Formula & Symmetry & measured & Theory & Result \\
\hline
monoclinic MgZn5S2Te4 & Cm, No. 8 & - & HISS & isotropic shear modulus μ (Hill approximation) 26.78 GPa; Young's modulus (Voigt–Reuss–Hill average) 69.39 GPa; ω_max(Γ) of the simulation cell 317.1 1/cm; energy relative to the composition-weighted average of Zn3STe2 and Mg3STe2 in their Imm2 forms -9.240 meV/atom; VRH Poisson's ratio 0.296; longitudinal wave speed c_L in a polycrystal 4.318 km/s \\
tetragonal TaRh2Zn & I4/mmm, No. 139 & - & DFT (PBEsol) & bulk elastic modulus 242 GPa \\
cubic BeHg3S4 & P-43m, No. 215 & - & r2SCAN meta-GGA & hole effective mass (harmonic mean over directions) 0.883 m0; ω_max(Γ) of the simulation cell 461.0 1/cm; energy relative to the composition-weighted average of BeS and HgS in their F-43m forms 43.47 meV/atom \\
RuSbS & P21/c & - & r2SCAN meta-GGA & volume 18.5 Å^3/atom \\
4H-tin(IV) sulfide & - & band gap 2.22 eV (4-layer polytype, optical absorption) & DFT-LDA & calculated E_g 1.23 eV \\
monoclinic Cd5NiO6 & C2/m, No. 12 & - & HSE06 hybrid DFT & enthalpy of formation -1.07 eV atom⁻¹ \\
monoclinic K3AlGa2Sb3H3 & Cm, No. 8 & - & MACE-MPA-0+D3(BJ) (machine-learned potential) & isotropic shear modulus μ (Hill approximation) 14.62 GPa; Young's modulus (Voigt–Reuss–Hill average) 37.20 GPa; ω_max(Γ) of the simulation cell 1514 1/cm; energy relative to the composition-weighted average of KAlSbH and KGaSbH in their R3m forms 2.041 meV/atom; VRH Poisson's ratio 0.273; longitudinal wave speed c_L in a polycrystal 3.576 km/s \\
montroydite (mercury oxide) & Pnma, No. 62 & a = 6.613, b = 5.521, c = 3.522 Å (diffraction, on the paper's own axes), density 11.21 g/cm³ (montroydite, 298 K, X-ray density) & HSE06+D3 & lattice constant a 6.648 Å; b lattice parameter 5.715 Å; c-axis length 3.626 Å; density ρ 10.44 g cm⁻³; avg. NN distance r_NN 2.028 Å; min. Hg–1NN distance 2.028 Å \\